First-principles data

## GaS, free-standing 2D crystal, both in-plane lattice constants changed by +4.8%
HSEsol results
theoretical band gap: 2.14 eV

## HfNb3O8 (Immm), at 3 GPa
SCAN results
theoretical band gap: 0.00 eV

## NbMoSn$_{2}$S$_{8}$ (Pmm2), +2.25% biaxial strain parallel to (010)
PBE+D3(BJ) results
theoretical band gap: 0.00 eV

## Na$_{2}$Si$_{2}$Se$_{5}$ (Cmcm), -2.25% biaxial strain parallel to (100)
HSE06@PBE results
theoretical band gap: 3.36 eV

## GeSi$_{11}$ (P$\bar{4}$m2), +3.6% biaxial strain parallel to (001)
DFT-PBE results
theoretical band gap: 0.00 eV

## Al$_{3}$PAs$_{2}$ (I$\bar{4}$m2), -1.5% uniaxial deformation along [100]
DFT-PBE results
theoretical band gap: 1.37 eV

## ScInBi2O6 (R3), +6.75% shear strain between [0001] and [11-20]
GLLB-SC results
theoretical band gap: 5.09 eV

## TaNbO$_{5}$ (I4mm)
HSE06@PBE results
theoretical band gap: 3.14 eV

## Mg$_{4}$TeO$_{7}$ (F$\bar{4}$3m), -3.6% (001) biaxial strain, out-of-plane dimension fixed
DFT-PBEsol results
theoretical band gap: 1.10 eV

## CdZn$_{3}$S$_{3}$Se (Cm), -0.8% biaxial strain parallel to (001)
DFT (LDA) results
theoretical band gap: 1.22 eV

## CdHfMoO6 (P312)
vdW-DF-C09 results
theoretical band gap: 2.03 eV

## Ba$_{3}$NSb (Pm$\bar{3}$m), at the lattice parameters of Sr$_{3}$NSb
PBE0 results
theoretical band gap: 0.78 eV

## RbBe$_{2}$BO$_{3}$F$_{2}$ (R32)
DFT-PBE results
theoretical band gap: 5.91 eV
expt.: optical gap 8.18 eV (UV absorption edge)

## Sr$_{2}$ZrTiO$_{6}$ (Fm$\bar{3}$m)
DFT (LDA) results
theoretical band gap: 2.40 eV

## Sr2CaGa3Ge3H3 (R3)
HSE03 results
theoretical band gap: 0.82 eV

## Sc$_{3}$AlN$_{4}$ (R$\bar{3}$m)
DFT-PBE results
theoretical band gap: 0.27 eV

## Li$_{7}$BiO$_{6}$ (R3), at the lattice parameters of Li$_{7}$NbO$_{6}$
DFT-PBEsol results
theoretical band gap: 2.60 eV

## TiWGe (P$\bar{6}$2m), 12 GPa
SCAN results
theoretical band gap: 0.00 eV

## cubic K$_{2}$TeCl$_{6}$, 4 GPa
B3LYP results
theoretical band gap: 3.24 eV

## GaAlNP (Pmm2), -0.5% biaxial strain parallel to (010)
DFT-PBE results
theoretical band gap: 0.00 eV

## LiAg$_{3}$H$_{4}$F$_{8}$ (R$\bar{3}$m), 3 GPa
PBE0@PBE results
theoretical band gap: 4.64 eV

## ferroelectric orthorhombic ZrO$_{2}$
DFT-PBEsol results
theoretical band gap: 3.84 eV
expt.: ZrO2 (phase not stated): band gap 5.83 eV

## 3C-SiC (F-43m)
HSE06@PBE results
theoretical band gap: 2.26 eV
expt.: band gap 2.36 eV (3C, 300 K)

## ScLiH2F2 (R3m)
optB88-vdW results
theoretical band gap: 3.00 eV

## In4Ga2Se5S, sheet, -0.75% biaxial strain in its plane
PBE0@PBE results
theoretical band gap: 3.33 eV

## SnWS$_{4}$ (P$\bar{6}$m2)
rev-vdW-DF2 results
theoretical band gap: 0.00 eV

## Ag (Fm$\bar{3}$m)
PBE+rVV10L results
theoretical band gap: 0.00 eV
expt.: band gap 0 eV (a metal, no gap)

## Al$_{4}$PAs$_{3}$ (Amm2)
DFT-HSE06 results
theoretical band gap: 2.08 eV

## CuAu-ordered AlGaAs$_{2}$, -3% biaxial strain parallel to (110)
DFT-HSE06 results
theoretical band gap: 1.67 eV

## HfSSe (R3m)
r2SCAN+rVV10 results
theoretical band gap: 0.53 eV

## HfSnO$_{4}$ (P$\bar{4}$m2)
RPBE results
theoretical band gap: 1.78 eV

## HfMoSe4 (P-3m1), -0.75% biaxial strain in the (0001) plane
rev-vdW-DF2 results
theoretical band gap: 0.00 eV